formula; symmetry; case; experiment; functional; result
O17 Si8; Imm2; -; -; DFT (r2SCAN); formation energy -2.86 eV/atom
Rh; P-62m; -; Rh (fcc, Fm-3m): bulk modulus = 264 GPa (ultrasound); DFT (r2SCAN); bulk modulus 263 GPa
Lu1 Mg4 Rh4 Sc1 (010); Cmmm; -; -; DFT (r2SCAN); surface energy 0.60 J/m2
La2 Mg2 O12 Sb1 Sr2 Ta1 (01-18); R3; -; -; DFT (r2SCAN); surface energy 1.38 J/m2
Mn2 O8 Sr1; Fddd; -; -; r²SCAN+U; volume 13.5 Å³/atom
Ag2 S1; P2₁2₁2₁; Hᵢ; -; the study of a defect (r²SCAN, against HSE06's band edges); defect's formation energy in mid-gap, under the growth that favours it 0.75 eV
Pd1 Rh1 Te3; P6₃mc; -; -; r²SCAN+rVV10; "density 8.64 g/cm³; cohesive energy 3.92 eV/atom; states at Fermi level 0.485 per eV per atom"
As13 Ga1 Re6; R3m; -; -; DFT (r2SCAN); "density 10.67 g/cm³; energy above competing phases -8 meV/atom; cohesive energy 4.42 eV/atom"
orthorhombic SrSnO3; Pnma; (110) surface; -; DFT (r2SCAN); surface energy 1.34 J/m2
C8 Cs1 Te1; Pmmm; -; -; r²SCAN+rVV10; "density 2.46 g/cm³; energy above competing phases 84 meV/atom; cohesive energy 6.63 eV/atom; states at Fermi level 0.11 per eV per atom"
Ca3 Mg2 O3 Ru1; P4/nmm; -; -; r²SCAN+rVV10; surface energy of the lowest termination of the easiest face 0.95 J/m²
C8 O15 S1; P2₁; -; -; r²SCAN+rVV10; volume 14.7 Å³/atom
Lu2 N3 Y1 (103); Immm; -; -; DFT (r2SCAN); surface energy 1.24 J/m2
Hf1 O6 Sn2 (100); Pmma; -; -; DFT (r2SCAN); ionization energy 7.63 eV
Ga4 O7 Sr1; C2/c; -; -; a calculation of effective masses (r²SCAN on HSE06's structure, without spin-orbit coupling); "distance from the electrons' edge to the other spin's 0.00 eV; electrons' distance to the next band at their edge 2.87 eV; holes' least distance to the next band, among the states near their edge 0.44 eV; hole mass in the lightest direction 0.95 mₑ; distance from the holes' edge to the other spin's 0.00 eV; holes' distance to the next band at their edge 0.51 eV"
Ca5 O7 Y2; I4/mmm; -; -; hybrid DFT (HSE06); net magnetic moment 0.00 μB/atom
La3 S1 Sc1; P4/nmm; -; -; r²SCAN+rVV10; "density 5.36 g/cm³; energy above competing phases 100 meV/atom; cohesive energy 4.88 eV/atom; states at Fermi level 0.95 per eV per atom"
B2 Mn4 Ru1 Si1; I4/mcm; -; -; DFT (r2SCAN); net magnetic moment 1.38 μB/atom
B6 Nb8 Si3 W7; I4/mcm; -; -; DFT (r2SCAN); volume 13.4 Å³/atom
Hf3 Re1 Si3; Cmcm; -; -; the RPA on the rivals' mixture (on r²SCAN's orbitals); energy above the rivals' mixture by the RPA 74 meV per atom
Ba4 Li1 Ni1 O12 W2; C2/m; -; -; r²SCAN+U; formation energy -2.63 eV/atom
Cu3 Li1 Te4 Ti1; P-43m; -; band gap = 1.34 eV (powder, diffuse reflectance); hybrid DFT (HSE06); "calculated least direct gap 2.08 eV; calculated band gap with spin-orbit coupling 1.65 eV"
Na1 O28 S1 Ti7 V7; P1; -; -; r²SCAN+U; "shear modulus 48 GPa; Young's modulus 125 GPa"
Li23 N23 Zr12; R3; Va(N)⁰, N-rich; -; DFT (r2SCAN); formation energy 4.31 eV
Ba1 O5 Si1 Sr2; I4/mcm; -; -; DFT (r2SCAN); formation energy -3.22 eV/atom
C3 Hf1 N1 Ti3; P2₁/m; -; -; DFT (r2SCAN); "density 7.30 g/cm³; energy above competing phases 33 meV/atom; cohesive energy 7.25 eV/atom; states at Fermi level 0.16 per eV per atom"
Cu6 Nb9 O1 Pb6; Immm; -; -; r²SCAN+U; volume 19.4 Å³/atom
C15 HfW₂; Fd-3m; -; density = 17.03 g/cm³ (Cu2Mg type); DFT (r2SCAN); "density 16.62 g/cm³; energy above competing phases -166 meV/atom"
Al1 In1 N2; Pmc2₁; -; Al0.5In0.5N (alloy, wurtzite, P63mc): optical gap = 2.56 eV (film, sputtered on sapphire, degenerate n-type 10^20-10^21 cm-3, Burstein-Moss shifted); hybrid DFT (HSE06); "calculated least direct gap 2.54 eV; calculated band gap with spin-orbit coupling 2.54 eV"
Pt26 Sc5 Te10; I4; -; -; DFT (r2SCAN); net magnetic moment 0.00 μB/atom
Ca1 K4 O14 Si4 U1 (100); P-4n2; -; -; the study of adsorption in HSE06+D4 (starting from r²SCAN's structures); adsorption energy of OH by HSE06+D4 0.44 eV
Pd1 Re4 Ti3 V2 (102); P4/mmm; -; -; DFT (r2SCAN); surface energy 3.03 J/m2